DFT results

According to r2SCAN, InNbO4 (indium orthoniobate) (P2/c) has a K0 of 182 GPa. Experiment gives it a bulk modulus of 179 GPa (powder, synchrotron X-ray diffraction under pressure). According to r2SCAN, WSi2 (tungsten silicide) (C222) has a K0 of 235 GPa. In experiments on WSi2 (I4/mmm), the bulk modulus is 222 GPa. At the r2SCAN level, Hf4SiB7 (P-6m2) shows a K0 of 236 GPa. According to r2SCAN+rVV10, Sn4SbTe7 (P-3m1) has a K0 of 34 GPa. According to r2SCAN, Sc4As3Se (Cmmm) has a K0 of 91 GPa. At the r2SCAN+rVV10 level, CsI2Cl5 (P2_1/m) shows a K0 of 14 GPa. At the r2SCAN level, Cd3Ga2As2Se2S (Cm) shows a K0 of 59 GPa. According to r2SCAN+rVV10, LiAg3Si2O6 (P21) has a K0 of 76 GPa.